| formula | symmetry | functional | E$_f$ [eV/atom] | expt. |
|---|---|---|---|---|
| K2NiF4-type caesium tetrachlorocadmate | I4/mmm | r2SCAN meta-GGA | -1.95 | formation enthalpy = -1326 kJ/mol, or -1.963 eV/atom (powder, 298.1 K, solution calorimetry) |
| Nd8CdS9F8 | I4/mmm | r2SCAN meta-GGA | -3.14 | - |
| orthorhombic I4 Na3 Tl1 | Cmmm | r2SCAN+rVV10 | -1.26 | - |
| trigonal I3 Li5 Te1 | P$\bar{3}$m1 | r2SCAN+rVV10 | -1.26 | - |
| orthorhombic Ba1 O5 Ra2 Zr1 | Ima2 | r2SCAN meta-GGA | -3.04 | - |
| tetragonal Sb1 Sc2 | P4/nmm | r2SCAN+rVV10 | -0.92 | - |
| ZrGa2 | Cmmm | r2SCAN meta-GGA | -0.62 | - |
| tetragonal Au1 Hf2 | I4/mmm | r2SCAN+rVV10 | -0.46 | - |